Within DFT (r2SCAN), Mn15Ni16Pd (space group Fm-3m) is found to have a V/N of 12.4 Å^3/atom.
Within r2SCAN+rVV10, HfMoN (space group P4/nmm, No. 129) is found to have a V/N of 13.1 Å^3/atom.
Within DFT (r2SCAN), Sc2RuZn3 (space group R-3m, No. 166) is found to have a V/N of 16.2 Å^3/atom.
MgZn (space group Pmma) was studied in DFT (r2SCAN), where its V/N equals 17.2 Å^3/atom.
Ag2SiS3 (space group Cmc21, No. 36) was studied in r2SCAN+rVV10, where its V/N equals 20.9 Å^3/atom.
Bi2IrO6 (space group P42/mnm) was studied in DFT (r2SCAN), where its V/N equals 14.1 Å^3/atom.
Within DFT (r2SCAN), Ag2ZnAlF7 (space group Imma, No. 74) is found to have a V/N of 12.6 Å^3/atom.
ErTaSi (space group P4/nmm, No. 129) was studied in DFT-PBEsol, where its V/N equals 19.7 Å^3/atom.
W11MoO36 (space group Pmmm, No. 47) was studied in r2SCAN+rVV10, where its V/N equals 14.9 Å^3/atom.
As measured, Cs2LiScCl6 (R-3m) has a volume of 27.66 Å³/atom (diffraction). Cs2LiScCl6 (space group Fm-3m) was studied in r2SCAN+rVV10, where its V/N equals 26.3 Å^3/atom.
MgCd3S4 (space group P-43m) was studied in HSE06+D3, where its V/N equals 23.8 Å^3/atom.
Within DFT (r2SCAN), La4RhSi5O18 (space group P1, No. 1) is found to have a V/N of 14.2 Å^3/atom.
Within DFT (r2SCAN), Ag16AlB15Se32 (space group I-4) is found to have a V/N of 19.4 Å^3/atom.
Within r2SCAN+rVV10, rocksalt CaSe is found to have a V/N of 25.8 Å^3/atom.
Within DFT (r2SCAN), LiSc15C8 (space group P3m1) is found to have a V/N of 18.1 Å^3/atom.
Y4AsTe3 (space group Cmmm, No. 65) was studied in r2SCAN+rVV10, where its V/N equals 27.9 Å^3/atom.
Within PBE0, Li10Zn4O9 (space group P42/nmc, No. 137) is found to have a V/N of 9.4 Å^3/atom.
HfZr (space group P-6m2, No. 187) was studied in DFT (r2SCAN), where its V/N equals 22.9 Å^3/atom.
ZrTaN3 (space group Pnma) was studied in DFT (r2SCAN), where its V/N equals 10.6 Å^3/atom.
Within HSEsol, In8As8SeS31 (space group P1, No. 1) is found to have a V/N of 25.5 Å^3/atom.
In the lab, Mn3Cr2Si3O12 (Ia-3d) shows a volume of 10.22 Å³/atom (diffraction). Within r2SCAN+U, Mn3Cr2Si3O12 (space group Ia-3d, No. 230) is found to have a V/N of 10.2 Å^3/atom.
Within r2SCAN0, Ca23CuHf4O32 (space group Cm) is found to have a V/N of 14.2 Å^3/atom.
ZrTiInN (space group P63mc, No. 186) was studied in DFT (r2SCAN), where its V/N equals 15.9 Å^3/atom.
Within r2SCAN+rVV10, Zn4Se3S (space group I-42m, No. 121) is found to have a V/N of 21.6 Å^3/atom.
Within DFT-PBEsol, CaCrF4 (space group I4/mcm, No. 140) is found to have a V/N of 12.8 Å^3/atom.
In the lab, Na4SiO4 (P-1) shows a volume of 12.71 Å³/atom (diffraction). Na4SiO4 (space group P-1, No. 2) was studied in r2SCANh, where its V/N equals 12.5 Å^3/atom.
YFe5B2 (space group Immm, No. 71) was studied in DFT (r2SCAN), where its V/N equals 11.8 Å^3/atom.
Within r2SCAN+rVV10, SrMg6Al2 (space group P4/mmm, No. 123) is found to have a V/N of 24.2 Å^3/atom.
Experimentally, AuAl2 (Fm-3m) has a volume of 18.00 Å³/atom (diffraction). purple plague (AuAl2) (space group Fm-3m, No. 225) was studied in DFT (r2SCAN), where its V/N equals 18.0 Å^3/atom.
Within optB86b-vdW, GeSi2As3 (space group C2/m, No. 12) is found to have a V/N of 23.0 Å^3/atom.
Within DFT (r2SCAN), V2Rh5Ge (space group Pbam, No. 55) is found to have a V/N of 13.6 Å^3/atom.
Tb4Bi3Te (space group I4/mmm, No. 139) was studied in r2SCAN+rVV10, where its V/N equals 30.6 Å^3/atom.